formula, space group, system, theory, remark, result, experimental value
Sc2InN3(100) surface, "C2/m, No. 12", 20.4 Å thick film, GGA-PBEsol, -, ionization energy 4.14 eV, -
SnSi5C6, "P3m1, No. 156", "V(Si)^0 center (site 5 of 5), 36 atoms per supercell", vdW-DF, "doubtful: the moment doesn't fit the electron count, so bands are partly filled on this k-mesh", calculated max. energy gap near E_F 0.864 eV; calculated E_gap (HOMO-LUMO) 0.000 eV, -
Ge-III(001) surface, -, H-terminated 5.3 Å slab, DFT-LDA, -, calculated bandgap 1.80 eV, -
Fe3Ni2, R-3m, "(0001) surface, 4.1 Å film", DFT-LDA, -, density of states within about 0.2 eV of the Fermi energy 1.220 states/eV per atom; spin polarisation in the vicinity of the Fermi level -71.47 %; maximum spin magnetic moment on a single atom 2.744 μ_B, -
MnFePtNi, "P4mm, No. 99", -, r²SCAN, -, density of states within about 0.2 eV of the Fermi energy 0.572 states/eV per atom; mean Fermi speed 4.629 10⁵ m/s; spin polarisation in the vicinity of the Fermi level -45.98 %; maximum spin magnetic moment on a single atom 3.667 μ_B, -
Si2CGe, P3m1, "(11-20) surface, 5.2 Å film", GGA-PBE, -, surface energy per unit area 0.56 J m⁻², -
As4SeS5, -, sheet, GGA-PBE, -, formation enthalpy -0.13 eV atom⁻¹, -
α-Sn, Fd-3m, "(110) surface, 11.6 Å film, hydrogen-capped", GGA-PBEsol, -, calculated bandgap 0.35 eV, "bulk Sn (α, Fd-3m): band gap 0.0 eV (0 K)"
GeO2, -, "(101) slab, ~7 Å thick, outermost O replaced by S", GGA-PBEsol, -, calculated lowest direct band-gap energy E_dir 1.097 eV, -
Sn2Ge7Si3, "P3m1, No. 156", -, SevenNet-l3i5 (machine-learned potential), -, incompressibility 57 GPa, -
CoAg(11-20) surface, "P-6m2, No. 187", 5.3 Å thick film, GGA-PBE, -, density of states within about 0.2 eV of the Fermi energy 1.035 states/eV per atom; spin polarisation in the vicinity of the Fermi level -64.10 %; maximum spin magnetic moment on a single atom 1.815 μ_B, -
CoNi3Si8, Cmmm, "neutral Si vacancy (next to 4 Ni), 24-atom cell, from the pure elements", GGA-PBE, -, E_f 1.22 eV, -
CoFe, P21/m, "neutral Fe-on-Co antisite, 32-atom cell", GGA-PBEsol, -, density of states within about 0.4 eV of the Fermi energy 0.930 states/eV per atom; spin polarisation in the vicinity of the Fermi level -50.29 %; net spin magnetic moment per cell 69.25 μ_B; maximum spin magnetic moment on a single atom 2.556 μ_B, -
TiAuCu2, "P4/mmm, No. 123", -, GGA-PBEsol, -, density of states within about 0.2 eV of the Fermi energy 0.806 states/eV per atom; mean Fermi speed 2.574 10⁵ m/s; spin polarisation in the vicinity of the Fermi level 23.78 %; c11 162.5 GPa; c12 167.5 GPa; c13 139.3 GPa, -
NaYBi(100) surface, "I4/mmm, No. 139", 6.7 Å thick film, GGA-PBE, -, mean nearest-neighbour (NN) spacing 3.203 Å; film thickness measured between the outermost atomic centers 6.051 Å; shortest nearest-neighbor distance 3.008 Å, -
FeCo2Pt, "Pmmm, No. 47", "Fe(Pt)^0 center, 32-atom supercell, elemental reference states", PET-OMat-S (machine-learned potential), -, E_f 0.38 eV, -
Pd2GeSi, Pmc21, "(010) surface, 6.3 Å film", GGA-PBE, -, mean nearest-neighbour (NN) spacing 2.456 Å; film thickness measured between the outermost atomic centers 5.043 Å; shortest nearest-neighbor distance 2.388 Å, -
α-GeSe, "Pnma, No. 62", "two-dimensional crystal, 3 monolayers", HSE06@PBE, -, calculated lowest direct band-gap energy E_dir 1.559 eV, "GeSe (Pnma): smallest direct gap 1.52 eV (nanostructure, 4 layers, diffuse reflectance)"
LiGaS2(110) surface, "Pna21, No. 33", 10.1 Å thick film, PET-OMat-S (machine-learned potential), -, surface energy per unit area 0.58 J m⁻², -
fcc Cu(111) surface, -, 12.4 Å thick film, PW91, doubtful: it includes the strain energy of another functional's geometry, surface energy per unit area 1.27 J m⁻², Cu (Fm-3m): mean surface energy 1.78 J/m²
Pt3PdGe2Si2, "Pm, No. 6", -, PET-MAD-S 1.6 (machine-learned potential), -, formation enthalpy -0.55 eV atom⁻¹, -
zincblende InP(110) surface, -, 8.4 Å thick film, PBE+D3(BJ), -, ionization energy 5.26 eV, "ionisation energy 5.77 eV (single crystal, (110) face, 1x1 surface)"
CrGeTe2, "P-3m1, No. 164", -, PET-OMat-S (machine-learned potential), without LO-TO splitting, highest optical phonon frequency at Γ 167 1/cm, -
Bi2O2Se, "I4/mmm, No. 139", -, HSE06@PBE, -, calculated bandgap 1.20 eV, -
GeSiO4, Cmmm, -, GGA-PBE, -, calculated bandgap 3.08 eV, -
ordered Zn0.75Cd0.25Te, "P-43m, No. 215", -, DFT-LDA, -, maximum phonon frequency at Γ (simulation cell) 184.0 1/cm; enthalpy of mixing ΔH_mix from the F-43m end members ZnTe and CdTe 10.02 meV per atom, -
Na6Cl5Br, "C2/m, No. 12", "V(Na)^0 center (next to 1 Br and 5 Cl), 36 atoms per supercell", PBE+D4, -, net spin magnetic moment per cell 1 μ_B; maximum spin magnetic moment on a single atom 0.299 μ_B, -
YSc5N6, P2/m, "neutral N vacancy (site 2 of 4), 24-atom cell", r²SCAN, -, mean outward NN displacement Δr around the defect 0.072 Å; maximum atomic displacement in the host lattice 0.086 Å, -
ordered Ge1.25Si0.75C, "Pm, No. 6", "Si(C)^0 center (site 3 of 4), 24-atom supercell, elemental reference states", GGA-PBE, -, E_f 0.75 eV, -
ordered Sc0.6In0.4N, "C2/m, No. 12", "Ti(In) center, 1/6 substitution", GGA-PBE, -, calculated max. energy gap near E_F 1.146 eV; calculated E_gap (HOMO-LUMO) 0.000 eV, -
chalcopyrite BeSnAs2(110) surface, "I-42d, No. 122", 15.8 Å thick film, r²SCAN, -, electron affinity 4.52 eV, -
Ca2VN3(001) surface, "C2/c, No. 15", 5.7 Å thick film, CHGNet 0.3.0 (machine-learned potential), -, surface energy per unit area 0.59 J m⁻², -